Calculated properties

LDA run on BaCl5FSi (I4mm) finished: mean atomic volume = 30.6 Å³/atom
r²SCAN run on Pb3SnSe4 (R-3m), -3% biaxial strain in the (0001) plane finished: mean atomic volume = 28.0 Å³/atom
OFR2 run on L12 Ir3V finished: mean atomic volume = 13.7 Å³/atom; vs measured: volume = 13.83 Å³/atom (diffraction)
r²SCAN run on CaGa2N4Zn2 (Cm) finished: mean atomic volume = 12.2 Å³/atom
r²SCAN+rVV10 run on L21 AlNi2Ta, biaxial ε_∥ = -0.5%, (001) plane finished: mean atomic volume = 13.0 Å³/atom
PET-OMat-S (machine-learned potential) run on Au6CdPd (I4/mmm) finished: mean atomic volume = 17.8 Å³/atom
r²SCAN-L run on ordered ZnS0.2Se0.8 (R3m) finished: mean atomic volume = 22.2 Å³/atom
HSE06 run on O2PSY (P3m1) finished: mean atomic volume = 15.9 Å³/atom
PET-OMat-S (machine-learned potential) run on CdInPdRu (F-43m) finished: mean atomic volume = 17.2 Å³/atom
PET-OMat-S+D3(BJ) (machine-learned potential) run on C4HfSiTi2 (P3m1), biaxial ε_∥ = +0.8%, (0001) plane finished: mean atomic volume = 12.9 Å³/atom
PET-OMAD-S (machine-learned potential) run on InScY (P4/nmm) finished: mean atomic volume = 26.2 Å³/atom
WC run on CdSe (P6_3/mmc) finished: mean atomic volume = 22.5 Å³/atom; vs measured: CdSe (P63mc): volume = 28.05 Å³/atom (diffraction)
PBEsol run on Ni2Si2Zr (I4/mmm), biaxial ε_∥ = +2.4%, (001) plane finished: mean atomic volume = 13.7 Å³/atom; vs measured: unstrained Ni2Si2Zr (I4/mmm): volume = 13.61 Å³/atom (diffraction)
PBEsol run on TiCoSi (P63mc) finished: mean atomic volume = 12.9 Å³/atom
HSE06 run on N2NbY (R-3m) finished: mean atomic volume = 12.1 Å³/atom
PBEsol run on CsTlAg2Br3Cl (P1) finished: mean atomic volume = 33.4 Å³/atom
PBEsol run on MgSc2Co2 (Immm), at 1.5 GPa finished: mean atomic volume = 16.0 Å³/atom
PET-MAD-S 1.6 (machine-learned potential) run on K4PdPtH4 (Cmmm) finished: mean atomic volume = 20.2 Å³/atom
optB88-vdW run on MoNSiW (Pmm2) finished: mean atomic volume = 13.0 Å³/atom
HSE06 run on CoO2Se2Sr2Zn (P3m1), uniaxial strain ε = -1% along [11-20] (remark: not the ground state) finished: mean atomic volume = 20.6 Å³/atom
r²SCAN run on SiO2 (C2), -1.5% uniaxial strain along [100] finished: mean atomic volume = 16.9 Å³/atom; vs measured: unstrained SiO2 (P3221): volume = 13.03 Å³/atom (diffraction)
HISS+SOC run on CuNbRh2 (Fm-3m) finished: mean atomic volume = 14.0 Å³/atom
HSE06 run on BaCaOS (P6_3mc) finished: mean atomic volume = 25.9 Å³/atom
r²SCAN run on CSi6Sn (Cm) finished: mean atomic volume = 18.8 Å³/atom
rev-vdW-DF2 run on LaPtGe3 (I4mm) finished: mean atomic volume = 21.1 Å³/atom
PBEsol run on GeO5Sr3 (P-43m), P = 5 GPa finished: mean atomic volume = 15.6 Å³/atom
r²SCAN run on PtTe2 (P-3m1), uniaxial strain ε = +1% along [11-20] finished: mean atomic volume = 26.1 Å³/atom; vs measured: unstrained PtTe2 (P-3m1): volume = 24.43 Å³/atom (diffraction)
PET-OMAD-S (machine-learned potential) run on wolframite InNbO4 finished: mean atomic volume = 12.1 Å³/atom; vs measured: volume = 11.96 Å³/atom (diffraction)
r²SCAN+rVV10 run on Fe4CoNiB4 (C2/m) finished: mean atomic volume = 8.8 Å³/atom
LDA run on B3Rh2 (P6_3/mmc) finished: mean atomic volume = 9.4 Å³/atom
r²SCAN run on CsLiTe (Pnma) finished: mean atomic volume = 40.3 Å³/atom
LDA run on ordered Si0.5Sn0.5 (P-6m2), biaxial ε_∥ = +1.6%, (0001) plane finished: mean atomic volume = 26.8 Å³/atom